1. 3C-silicon carbide in F$\bar{4}$3m, biaxially strained by +3% in the (110) plane, cell otherwise fixed: DFT-PBEsol average distance from each atom to its closest neighbor 1.912 Å, distance from carbon to the closest atom in its first coordination shell 1.912 Å, maximum first-shell C–neighbour separation r$_{max}$ 1.939 Å
2. Cd$_2$SSe in P3m1, -0.5% (0001) biaxial strain: PBE+D4 harmonic mean of the directional hole effective masses 0.253 m0, energy difference ΔE with respect to the unstrained lattice 0.339 meV atom⁻¹, average in-plane normal stress (+ tensile, − compressive) -0.438 GPa
3. In$_6$MnSi$_2$O$_9$ in Fm$\bar{3}$m: DFT (r2SCAN) maximum spin magnetic moment on a single atom 3.430 Bohr magnetons
4. In$_6$Te$_3$Se$_2$S in Cm, +1.12% shear deformation between [010] and [001]: PBE+D3(BJ) average distance from each atom to its closest neighbor 2.716 Å, distance from indium to the closest atom in its first coordination shell 2.587 Å, maximum first-shell In–neighbour separation r$_{max}$ 2.822 Å
5. Ag$_6$GeCrS$_8$ in Pm: PET-OMat-S (machine-learned potential) volume per atom 22.5 A^3/atom
6. CdGa$_2$O$_4$ (cadmium gallate) in I$\bar{4}$: MACE-MPA-0 (machine-learned potential) volume per atom 15.1 A^3/atom
7. alpha-titanium: revTPSS volume per atom 16.8 A^3/atom; vs measured: volume 17.66 Å³/atom (diffraction)
8. BiSb3Te6 in R3m: r²SCAN+D3(BJ) (remark: doubtful: the gap is so narrow that the bands may be crossed or inverted) calculated smallest valence-to-conduction band gap at the same k-point 0.138 eV; vs measured: BiSb3Te6 (alloy, R-3m): band gap 0.17 eV (FTIR absorption edge)
9. β-tin nitride: DFT-PBEsol lowest zone-centre optic mode frequency (negative when imaginary) 28.58 1/cm
10. MoSTe, atomically thin sheet, uniaxial Δa/a$_0$ = -1%, with a the shortest lattice vector: PBEsol+D3(BJ) (remark: doubtful) electron affinity 4.80 eV
11. WAsBr, atomically thin sheet: PET-OMAD-S (machine-learned potential) lowest zone-centre optic mode frequency (negative when imaginary) 135.7 1/cm
12. antiperovskite Mn$_3$AlC, constrained to the Mn$_3$ZnC lattice: DFT-PBE degree of spin polarisation around E$_F$ -38.66 %, maximum spin magnetic moment on a single atom 1.482 Bohr magnetons; vs measured: unstrained Mn3AlC (perovskite type, Pm-3m): ordered moment 1.25 μB (for Mn)